LiReO4 (space group I41/a) by r²SCAN → atomic volume 12.8 Å³ per atom [experiment: LiReO4 (P-1): volume 14.47 Å³/atom (diffraction)]
Hf2Al4C5 (space group R-3m) by GGA-PBE → heat of formation -0.38 eV/atom
cubic MnNiO2 (space group Fd-3m) by r2SCAN+U → density 6.06 g/cc, formation energy ΔEcp relative to the most competing phases 7 meV per atom
cubic ClO3Rb (space group I-43m) by GGA-PBE → heat of formation -0.74 eV/atom [experiment: ClO3Rb (R3m): formation enthalpy -392 kJ/mol (298 K)]
trigonal BeBr4Li4Te (space group P3m1) by r²SCAN → atomic volume 24.4 Å³ per atom
tetragonal Cu2OsTi2 (space group I4/mmm) by GGA-PBE → total magnetic moment per atom 0.00 Bohr magnetons per atom
tetragonal K2O4TiZn (space group I-4) by r2SCANh → calculated bandgap 5.12 eV
rhombohedral Pd10Sn5Tm2Zr3 (space group R-3m) by GGA-PBE → heat of formation -0.79 eV/atom
orthorhombic CoGeRh (space group Cmcm) by GGA-PBEsol → heat of formation -0.30 eV/atom
tetragonal Cl2Mn (space group P42/mnm) by r2SCAN+U → heat of formation -1.62 eV/atom [experiment: Cl2Mn (trigonal, R-3m): formation enthalpy -481 kJ/mol (298 K)]
hexagonal MnN2Re (space group P63/mmc) by r²SCAN → total magnetic moment per atom 0.00 Bohr magnetons per atom
cubic perovskite Cl3CsGe, start: HSE06 by G0W0@HSE06 → min. Eg^dir (G0W0, HSE06 start) 1.90 eV, minimum direct gap minus fundamental gap (G0W0 on HSE06) 0.00 eV
AuXeF7 (space group P1) by r2SCAN+D4 → total magnetic moment per atom 0.00 Bohr magnetons per atom
cubic Cr4CuFeSe8 (space group F-43m) by r²SCAN → conduction-band-edge exchange splitting ΔEex 0.78 eV
orthorhombic H2O3Se (space group P212121) by r2SCAN+D4 → total magnetic moment per atom 0.00 Bohr magnetons per atom
orthorhombic CNReU (space group Pnma) by r²SCAN → calculated bandgap 0.00 eV